| formula | symmetry | case | expt. | theory | remark | result |
|---|---|---|---|---|---|---|
| Nb1 Ti1(110) surface | P4/mmm, #123 | film thickness 14.5 Å | - | WC | - | density of states within about 0.2 eV of the Fermi level 1.579 states/eV per atom |
| ZnGaAlSe3Te | P1 | As substituting for Te, 1 in 5 | - | PET-OMat-S (machine-learned potential) | - | substitution energy 1.03 eV |
| Ti3Ta2NbRu6 | Fmm2 | V substituting for Ti (site 3 of 3), 1 in 6 | - | PET-OMat-S (machine-learned potential) | - | substitution energy 1.16 eV |
| Zr3MoRh2 | P-3m1 | - | - | HSE06 | - | density of states within about 0.4 eV of the Fermi level 0.397 states/eV per atom |
| Al8 Cu1 Ir1 Ni4 Pt2 | C2/m, #12 | - | - | HSE06 | - | volume 12.9 Å³/atom |
| C1 Hf1 N3 Zr3(110) surface | P4mm, #99 | film thickness 11.4 Å | - | HISS | doubtful: it includes the strain energy of another functional's geometry | surface energy 1.72 J/m2 |
| Cr2ZrS4 | C2/m | - | - | PET-OMat-S (machine-learned potential) | - | energy of formation -0.96 eV/atom |
| CuGaBr4 | I-4 | - | - | PBEsol | - | shear modulus (Hill average) 6.62 GPa; Young's modulus (Hill average) 15.77 GPa; elastic constant C11 13.57 GPa; elastic constant C12 1.47 GPa |
| Co1 Ni4 Pt4 | I4/mmm, #139 | - | - | r²SCAN | - | density of states within about 0.2 eV of the Fermi level 0.988 states/eV per atom; spin polarisation near the Fermi level -63.82 %; largest spin moment on one atom 2.145 μB |
| Hf1 S7 Se1 Sn3 | R3m, #160 | neutral native Sn interstitial (Sn_{i}), supercell size: 24 atoms, reference: pure elements | - | mBEEF | doubtful: it includes the strain energy of another functional's geometry | defect formation energy 0.40 eV |
| Hf1 O8 Sn1 Zn4 | P2/m, #10 | - | - | r²SCAN | - | lattice constant a 5.201 Å; lattice constant b 3.253 Å; lattice constant c 9.618 Å |
| Co2FeSi | Fm-3m | Zn substituting for Co, 1 in 16 | - | r2SCAN+rVV10 | - | density of states within about 0.4 eV of the Fermi level 0.410 states/eV per atom; spin polarisation near the Fermi level -33.36 %; net spin moment of the cell 46.63 μB; largest spin moment on one atom 3.146 μB |
| As2 Ga3 In2 Sb3 | Cm, #8 | Te-for-As substitution (TeAs) (next to 4 Ga), 1 out of 6 | - | r²SCAN | - | theoretical gap between filled and empty levels 0.000 eV |
| Ni10Sn3 | P63/m | - | - | r²SCAN | - | density of states within about 0.4 eV of the Fermi level 1.117 states/eV per atom |
| Co1 Ni1(10-11) surface | P-3m1, #164 | film thickness 4.1 Å | - | PET-OMat-S (machine-learned potential) | - | surface energy 2.59 J/m2 |
| As2 Rb3 | C2/c, #15 | - | - | PBEsol | - | lowest optical phonon at the zone centre (negative if imaginary) 45.73 cm⁻¹ |
| lanthanum antimonide | P4/mmm, #123 | - | - | r2SCAN+rVV10 | doubtful | density of states within about 0.2 eV of the Fermi level 0.403 states/eV per atom; mean Fermi velocity 3.889 10⁵ m/s |
| As2 Ga1 In2 P1 | P3m1, #156 | neutral P-on-Ga antisite defect (PGa) (next to 3 As and 1 P), supercell size: 48 atoms, reference: pure elements | - | r²SCAN | doubtful | defect formation energy 2.23 eV |
| O4 Ru1 Y1 | P2_1/c, #14 | - | - | PBEsol | - | energy of formation -2.11 eV/atom |
| K2 Pd3 Te4(001) surface | Fmmm, #69 | film thickness 6.7 Å | - | LDA | - | electron affinity 3.06 eV |
| N1 Zn3 Zr3 | Fd-3m, #227 | Au-for-Zn substitution (AuZn) (12-fold site), 1 out of 12 | - | r²SCAN | - | lattice constant a 12.11 Å; mean distance from the doped site to its 12 nearest neighbours 2.876 Å; change in volume per atom 0.649 % |
| N8 Ti7 Zr1 | Cmmm, #65 | O-for-N substitution (ON) (site 1 of 3), 1 out of 16 | - | r²SCAN | - | density of states within about 0.4 eV of the Fermi level 0.411 states/eV per atom |
| Sn2Cd2PbSeTe4 | Cmmm | - | - | mBEEF | doubtful: it includes the strain energy of another functional's geometry | energy of formation -0.31 eV/atom |
| Cl2 Hg3 Se2 | I2_13, #199 | Bi-for-Se substitution (BiSe), 1 out of 8 | undoped Cl2 Hg3 Se2 (I213): band gap = 3.2 eV (diffuse reflectance) | r²SCAN | - | theoretical widest gap near the Fermi level 0.837 eV; theoretical gap between filled and empty levels 0.266 eV |